First-principles data

When the neutral C vacancy in AgCCa2Ir [P4/mmm, No. 123] (30-atom cell, chemical potentials of the pure elements) is calculated with GGA-PBEsol, the E_f is 0.89 eV. We ran r²SCAN+rVV10 on Ge2Te [P2_1/m, No. 11] and found that its K0 is 37 GPa. We ran TM on W5Sn [Cmmm] (remark: doubtful: it includes the strain energy of another functional's geometry) and found that its formation energy from the elements is 0.26 eV per atom. When SbAs3Te3 [Cm] is calculated with PET-OMAD-S (machine-learned potential) (remark: doubtful: it includes the strain energy of another functional's geometry), the energy of mixing ΔE_mix (reference states: Sb4Te3 and As4Te3, both in space group R-3m) is 2.856 meV per atom. When an ordered In0.2Al0.8P0.2Sb0.8(100) slab [I-4, No. 82] (9.6 Å thick film) is calculated with GGA-PBEsol, the E_surf is 0.88 J/m². When a neutral Ag vacancy (site 1 of 2) in Ag3Sn [I4/mmm] (32-atom cell) is calculated with r²SCAN, the average outward displacement of the defect's nearest neighbors is -0.034 Å and the max. displacement of host atoms is 0.042 Å. We ran HSE on an ordered Hg0.5Zn0.5S(010) slab [Pna2_1, No. 33] (4.0 Å thick film) and found that its E_surf is 0.22 J/m². When ordered Hf0.75Zr0.25NiGe [Pm, No. 6] is calculated with GGA-PBEsol, the V/N is 15.0 Å3/atom. When N at the B position in B2Rh5Sc2Zn [P4/mbm, No. 127] (sublattice concentration 1/8) is calculated with MACE-MPA-0 (machine-learned potential), the ΔE_sub is 2.12 eV. When the (11-20) surface of SrAg2Te2 [P-3m1] (11.6 Å film) is calculated with HSE, the E_surf is 0.36 J/m². We ran SevenNet-l3i5 (machine-learned potential) on CuNi4Pt4 [I4/mmm, No. 139] and found that its formation energy from the elements is -0.07 eV per atom. When Pt3Si3Ti2Zr [P3m1, No. 156] is calculated with TM, the hole effective mass mh* harmonically averaged over directions is 0.673 m0. We ran PBEsol+DMFT on CoNiP4W2 [P-3m1, No. 164] and found that its maximum PM-phase persistent d-shell moment is 0.094 Bohr magnetons and its largest instantaneous d-electron local moment is 1.310 Bohr magnetons. We ran HSE on a (10-10)-oriented slab of CuRh3Ti2 (parent-cubic {211} orientation, thickness of about 7 Å, with replacement of the outermost copper by manganese) and found that its net spin moment is 0.32 μB per atom. When a B2MoSc(010) slab [Amm2, No. 38] (6.5 Å thick film) is calculated with rev-vdW-DF2 (remark: doubtful: it includes the strain energy of another functional's geometry), the E_surf is 3.34 J/m². We ran PET-OMat-S (machine-learned potential) on the neutral La vacancy in Ge3La2MnRh4 [P-4m2, No. 115] (30-atom cell, chemical potentials of the pure elements) (remark: not the ground state) and found that its E_f is 3.93 eV. We ran HSEsol on a freestanding sheet of IrNiSe4 [C2/m, No. 12] (3L) and found that its electronic density of states near the Fermi level (within about 0.2 eV) is 0.392 states/eV per atom. We ran HSEsol on the (100) surface of CuSn2 [Pnma] (8.0 Å film) and found that its theoretical electronic band gap is 0.00 eV. We ran HSE on a CsHgNaTe2(100) slab [I-4m2, No. 119] (9.5 Å thick film) and found that its theoretical electronic band gap is 1.43 eV. We ran optB88-vdW on a neutral H interstitial in CdZn4S5 [Cm] (30-atom cell, from the pure elements) (remark: doubtful: it includes the strain energy of another functional's geometry) and found that its E_f is 2.36 eV. When an OSc3(11-20) slab [P6_322, No. 182] (13.9 Å thick film) is calculated with HSE12s, the theoretical electronic band gap is 0.00 eV. We ran GGA-PBEsol on an ordered BaS0.25Se0.75(11-20) slab [R-3m, No. 166] (6.9 Å thick film) and found that its electron affinity χ is 2.45 eV. When Sb at the W position in ordered TaW0.5Mo0.5S4 [P-6m2, No. 187] (sublattice concentration 1/4) is calculated with vdW-DF-cx (remark: doubtful: it includes the strain energy of another functional's geometry), the ΔE_sub is 5.14 eV. We ran MS-B86bl on a CaSiZn(11-20) slab [P6_3/mmc, No. 194] (10.4 Å thick film) and found that its electron affinity χ is 3.48 eV. We ran r²SCAN on a neutral N vacancy (site 3 of 3) in B5N3P2 [R3m] (40-atom cell) and found that its theoretical HOMO-LUMO energy gap ΔEHL is 0.000 eV. When BP2Ru3Sc3 [P-62m, No. 189] is calculated with r²SCAN, the V/N is 14.1 Å3/atom. When a BrO4Rb(100) slab [Pnma, No. 62] (9.4 Å thick film) is calculated with HSE, the theoretical electronic band gap is 5.81 eV. We ran HSE on MgScZr2 [Pmm2, No. 25] and found that its electronic density of states near the Fermi level (within about 0.2 eV) is 0.593 states/eV per atom and its mean magnitude of the group velocity on the Fermi surface is 3.216 10⁵ m/s. When a neutral Se antisite on the S site in ordered PbS0.5Se0.5 [P4/nmm, No. 129] (supercell of 32 atoms) is calculated with RS-DDH, the theoretical largest Eg near the Fermi energy is 0.608 eV and the theoretical HOMO-LUMO energy gap ΔEHL is 0.608 eV. Measurements on undoped PbS0.5Se0.5 (alloy, Fm-3m) find a band gap of 0.33 eV (300 K). When Sb substituting for Te in MgTe2 [Pnnm] (1 in 32) is calculated with r²SCAN, the a is 5.819 Å, the b-axis length is 7.137 Å, the unit-cell parameter c is 4.404 Å, the mean dopant-site bond length (CN = 4) is 2.901 Å and the volume change per atom is -0.190 %. When a neutral S interstitial in BeCdSSe [P3m1, No. 156] (36-atom cell, chemical potentials of the pure elements) is calculated with GGA-PBEsol, the E_f is 0.30 eV. We ran LDA on the (11-20) surface of InVSe2 [P-6m2] (6.6 Å film) and found that its electronic density of states near the Fermi level (within about 0.2 eV) is 0.511 states/eV per atom.